Simulation summary

| Compound | Space group | Case | Method | Remark | Result | experimental value |
|---|---|---|---|---|---|---|
| tetragonal Ag2CdGeSe4 | I-4, tetragonal | - | DFT-r2SCAN | - | magnetic moment 0.00 μB per atom | - |
| cubic N4NbTi3 | Pm-3m, cubic | - | DFT-r2SCAN | - | bulk modulus 304 GPa | - |
| monoclinic CuFeNa2O4 | P2/m, monoclinic | - | DFT-HSE06 | - | volume 10.3 Å³ per atom | - |
| orthorhombic Al6Fe5 | Immm, orthorhombic | NM calculation | DFT-r2SCAN | - | formation energy -0.02 eV per atom | - |
| hexagonal Cl3Mo | P6_3/mcm, hexagonal | - | r2SCAN+U+rVV10 | - | formation energy -1.26 eV per atom | Cl3Mo (phase not stated): formation enthalpy -92.5 kcal/mol (298 K) |
| NaGdTi2O6 | Pmn21 | - | DFT-r2SCAN | - | volume 11.1 Å³ per atom | - |
| monoclinic Bi2O9Se3 | P2_1/c, monoclinic | - | r2SCAN+rVV10 | - | volume 15.0 Å³ per atom | volume 15.25 Å³/atom (293 K, diffraction) |
| hexagonal SbSc2Te | P6_3/mmc, hexagonal | - | r2SCAN+rVV10 | - | density 5.54 g/cm³; cohesive energy 4.68 eV/atom; states at Fermi level 0.574 per eV per atom | - |
| Ba3Mo2O7 | I4/mmm | - | HSEsol | - | magnetic moment 0.00 μB per atom | - |
| Mn5Al | C2/m | - | DFT-r2SCAN | - | shear modulus 65 GPa; Young's modulus 151 GPa | - |
| rhombohedral MnO3Zr | R3c, rhombohedral | - | r2SCAN+U | without scattering by spins | lattice thermal conductivity along a at 300 K by the Boltzmann equation in r2SCAN+U 6.93 W/(m K); lattice thermal conductivity along b at 300 K by the Boltzmann equation in r2SCAN+U 6.93 W/(m K); lattice thermal conductivity along c at 300 K by the Boltzmann equation in r2SCAN+U 7.65 W/(m K); lattice thermal conductivity in its best direction at 300 K by the Boltzmann equation in r2SCAN+U 7.65 W/(m K); mean lattice thermal conductivity with one isotope of each element at 300 K by the Boltzmann equation in r2SCAN+U 7.19 W/(m K) | - |
| hexagonal Al3Ge2IrY3 | P-62m, hexagonal | - | Eliashberg theory (on r2SCAN's linear response, with PBEsol's spin-orbit correction) | - | Sommerfeld coefficient γ in r2SCAN, with any correction for spin-orbit coupling 6.72 mJ/(mol K²); superconducting temperature by anisotropic Eliashberg theory in r2SCAN, with any correction for spin-orbit coupling 0.0 K; electron-phonon coupling λ 0.29; superconducting temperature by isotropic Eliashberg theory 0.0 K; product of λ and the phonons' mean square energy in r2SCAN, with any correction for spin-orbit coupling 145 meV²; logarithmic mean energy of the phonons that couple in r2SCAN, with any correction for spin-orbit coupling 18.9 meV | - |